Simulation summary

LDA predicts that WTaS2Se2 in P-6m2 has an enthalpy of formation of -0.87 eV/atom.

Measurements on HfS2 (P-3m1) find a band gap of 2.06 eV (an indirect gap, at 20 K, by optical transmittance and thermoreflectance, on a single crystal). r²SCAN+D3(BJ) predicts that CdI2-type HfS2 (at 4 GPa) has a computed energy band gap of 0.90 eV.

r2SCAN gives KLiCdSe2 in I-4m2 a computed energy band gap of 1.96 eV.

PBEsol gives TiIrAl4 in Cmmm a density of states within about 0.2 eV of the Fermi energy of 0.702 states/eV per atom.

r2SCAN predicts that PdAu2In in P4/mmm has a lattice parameter along the a axis of 4.079 Å, a unit-cell parameter c of 4.195 Å, a theoretical density of 14.63 g/cm^3 and a nearest-neighbor distance averaged over all atoms of 2.885 Å.

HSE06 predicts that YNiSi in P6_3/mmc has an enthalpy of formation of -0.83 eV/atom.

Experiment gives CuGaS2 (I-42d) an electron mass of 0.13 m_e (phase-shift-difference). TASK gives CuGaS2 in R-3m a CBM effective mass of 0.32 m_e.

PBEsol gives CoPdZn10 in C2/m (remark: without LO-TO splitting) a highest-frequency Γ mode without LO–TO splitting of 231 cm-1.

RS-DDH predicts that CsRbCa2P2 in P4mm has a computed energy band gap of 2.48 eV.

PET-OMat-S (machine-learned potential) gives HfSnO4 in P2/c a V/N of 14.2 Å^3/atom.

r2SCAN gives β-WB (+1% uniaxial strain along [001]) a distance from W to its farthest first-shell neighbor of 2.477 Å and a mean lateral strain ε_lat of -0.280 %.

r²SCAN-L gives WAu4 in R-3m an enthalpy of formation of 0.21 eV/atom.